First-principles data

According to r²SCAN, rock-salt cadmium selenide (under +3.6% shear between [110] and [001]) (remark: doubtful: the average over energy may be far from the value at the Fermi level itself, and can even change the other way) has an electronic density of states near the Fermi level (within about 0.2 eV) of 0.149 states/eV per atom.
At the GGA-PBEsol level, VW8 (space group I4/mmm) (+3.6% shear strain between [100] and [001]) shows an electronic density of states near the Fermi level (within about 0.2 eV) of 0.409 states/eV per atom, an energy relative to the unstrained structure of 8.669 meV per atom and a shear component of the stress tensor of 5.042 GPa.
According to LAK, HfAlGe (space group Cmcm) (+1.5% biaxial strain in the (001) plane) has an electronic density of states near the Fermi level (within about 0.2 eV) of 0.384 states/eV per atom, an energy relative to the unstrained structure of 4.101 meV per atom and a direction-averaged in-plane stress σ$_{ip}$ (positive for tension) of 2.446 GPa.
According to vdW-DF-cx+U, diyttrium carbide (space group No. 166) has an electronic density of states near the Fermi level (within about 0.2 eV) of 0.916 states/eV per atom and a Fermi velocity averaged over the Fermi surface of 2.218 10⁵ m/s.
At the GGA-PBEsol level, Co$_{4}$ZrHf (space group No. 216) shows an electronic density of states near the Fermi level (within about 0.2 eV) of 1.281 states/eV per atom, a Hill-averaged shear modulus G$_{H}$ of 103.6 GPa, an E$_{Hill}$ of 267.6 GPa, a second-order elastic constant C$_{11}$ of 326.7 GPa, a second-order elastic constant C$_{12}$ of 157.2 GPa and a second-order elastic constant C$_{44}$ of 118.5 GPa.
According to BEEF-vdW, CoPt3 (space group Pm-3m) has an electronic density of states near the Fermi level (within about 0.2 eV) of 1.391 states/eV per atom, a Fermi velocity averaged over the Fermi surface of 3.078 10⁵ m/s, a spin polarization P close to the Fermi level of -40.10 % and a maximum local spin moment of 2.040 Bohr magnetons. When it is measured, the ordered moment is 1.64 μB (for Co, polarized neutron diffraction).
According to AM05, InGaFe$_{6}$ (space group No. 123) has an electronic density of states near the Fermi level (within about 0.2 eV) of 0.458 states/eV per atom, a spin polarization P close to the Fermi level of -42.74 % and a maximum local spin moment of 2.387 Bohr magnetons.
According to GGA-PBEsol, VMo2S4 (space group C2/m) (+1.2% uniaxial strain along [001]) has an electronic density of states near the Fermi level (within about 0.2 eV) of 0.547 states/eV per atom, a spin polarization P close to the Fermi level of -10.10 %, a maximum local spin moment of 1.276 Bohr magnetons, an energy relative to the unstrained structure of 1.185 meV per atom and a uniaxial stress (tension positive) of 2.234 GPa.
At the SG4 level, In$_{2}$Y$_{2}$La$_{2}$O (space group No. 139) (remark: doubtful: the average over energy may be far from the value at the Fermi level itself, and can even change the other way) shows an electronic density of states near the Fermi level (within about 0.2 eV) of 0.676 states/eV per atom.
According to r²SCAN, MoTi$_{3}$Si$_{4}$ (space group No. 47) has an electronic density of states near the Fermi level (within about 0.2 eV) of 0.551 states/eV per atom.
According to r2SCAN+rVV10, GaRuMnNb (space group No. 216) (-4.5% (001) biaxial strain) has an electronic density of states near the Fermi level (within about 0.2 eV) of 0.782 states/eV per atom, a Fermi velocity averaged over the Fermi surface of 2.456 10⁵ m/s, a spin polarization P close to the Fermi level of -49.84 %, a maximum local spin moment of 3.131 Bohr magnetons, an energy relative to the unstrained structure of -11.12 meV per atom and a direction-averaged in-plane stress σ$_{ip}$ (positive for tension) of 1.723 GPa.
At the AM05 level, VSc$_{3}$O$_{6}$ (space group No. 146) shows an electronic density of states near the Fermi level (within about 0.2 eV) of 0.597 states/eV per atom, a spin polarization P close to the Fermi level of 100 % and a maximum local spin moment of 1.424 Bohr magnetons.